Ag$_4$SrP$_2$ (silver strontium phosphide) in R$\bar{3}$m was studied in HISS, where its volume equals 20 Å³/atom. Ni$_2$HfGe$_2$ (nickel hafnium germanide) in I4/mmm was studied in HSE, where its volume equals 14 Å³/atom. ordered Cs$_{1.5}$Rb$_{0.5}$Te in P$\bar{4}$m2 ((001) biaxial strain, ε = +1.5%) was studied in HSE, where its volume equals 59 Å³/atom. Within PET-OMat-S (machine-learned potential), Ba$_4$Hf$_3$O$_{10}$ (barium hafnium oxide) in I4/mmm is found to have a volume of 16 Å³/atom. SnSiO4 in Cmmm (+1% uniaxial strain along [001]) was studied in SCAN, where its volume equals 10 Å³/atom. Within PBEsol+D3, AgGaSe$_2$ (silver gallium selenide) in P4$_2$/m is found to have a volume of 28 Å³/atom. As measured, AgGaSe2 (I-42d) has a volume of 24.42 Å³/atom (diffraction). Within r2SCAN+D3(BJ)-ATM, Lu5N4 in R-3m is found to have a volume of 15 Å³/atom. Zn$_2$SiO$_4$ in I$\bar{4}$2m was studied in DFT-LDA, where its volume equals 12 Å³/atom. In the lab, Zn2SiO4 (R-3) shows a volume of 12.42 Å³/atom (diffraction). Within BEEF-vdW, CsKPdCl$_4$ (cesium potassium palladium chloride) in Pmmm ((001) biaxial strain, ε = +1.5%) is found to have a volume of 36 Å³/atom. Within PET-OMat-S (machine-learned potential), RuO$_2$ (ruthenium oxide) in P4$_2$/mnm is found to have a volume of 11 Å³/atom. Measurements on RuO2 (P42/mnm) find a volume of 10.46 Å³/atom (diffraction). Ba2In6BiSb in Amm2 was studied in vdW-DF2, where its volume equals 40 Å³/atom. YNiC$_2$ (yttrium nickel carbide) in Amm2 was studied in DFT-LDA, where its volume equals 11 Å³/atom. ScAuTe2 in R-3m was studied in vdW-DF-cx, where its volume equals 31 Å³/atom. Within PET-OMat-S (machine-learned potential), Ca$_4$TaNbN$_6$ (calcium tantalum niobium nitride) in C2 is found to have a volume of 16 Å³/atom. Within HSE12s, the Y-Hg-In compound Y$_3$Hg$_2$In in P4/mmm is found to have a volume of 26 Å³/atom. HfTiO in P3m1 was studied in MACE-MPA-0 (machine-learned potential), where its volume equals 14 Å³/atom. Within HSE, Cd$_2$Ge$_2$P$_3$As in C2 is found to have a volume of 23 Å³/atom. the V-Au compound VAu$_4$ in I4/mmm ((001) biaxial strain, ε = -1.5%) was studied in HSE, where its volume equals 16 Å³/atom. Within r²SCAN, Mg$_2$CdZnTe$_4$ (magnesium cadmium zinc telluride) in P$\bar{4}$m2 (pressurized to 1.5 GPa) is found to have a volume of 32 Å³/atom. the Mn-Au compound MnAu$_5$ in P$\bar{6}$2m (pressurized to 3 GPa) was studied in TM, where its volume equals 16 Å³/atom. ordered In$_{0.5}$Ga$_{0.5}$Bi in I$\bar{4}$2d was studied in r2SCAN+SOC, where its volume equals 36 Å³/atom. TiW$_2$Nb$_3$C$_3$ (titanium tungsten niobium carbide) in R3 was studied in vdW-DF3-opt1, where its volume equals 13 Å³/atom. Rb2SnHg2Te4 in C2/m was studied in r2SCAN+SOC, where its volume equals 37 Å³/atom. ordered Mg$_{0.25}$Hg$_{0.75}$O in P$\bar{4}$m2 was studied in GGA-PBEsol, where its volume equals 16 Å³/atom. Within GGA-PBEsol, In$_6$AlN$_7$ (indium aluminum nitride) in I$\bar{4}$m2 is found to have a volume of 15 Å³/atom. Within DFT-LDA, the Sr-Zn compound SrZn$_5$ in F$\bar{4}$3m is found to have a volume of 17 Å³/atom. In experiments on SrZn5 (Pnma), the volume is 19.59 Å³/atom (diffraction). Within DFT-LDA, the Mg-Sc-Ir-Ni compound MgScIrNi in F$\bar{4}$3m is found to have a volume of 15 Å³/atom. Within PET-OMAD-S (machine-learned potential), wurtzite BN is found to have a volume of 6 Å³/atom. When BN (F-43m) is measured, the volume is 5.91 Å³/atom (diffraction). Within SevenNet-0 (machine-learned potential), Cs$_2$K$_2$ZnP$_2$ (cesium potassium zinc phosphide) in R$\bar{3}$m is found to have a volume of 42 Å³/atom. NaPbSeI in R3m was studied in GGA-PBEsol, where its volume equals 31 Å³/atom. Within HSE, Hf$_3$TaCN$_3$ in Pmmm is found to have a volume of 11 Å³/atom. Within PET-OMat-S+D3(BJ) (machine-learned potential), BeMg$_3$Se$_2$Te$_2$ in Pmm2 is found to have a volume of 27 Å³/atom.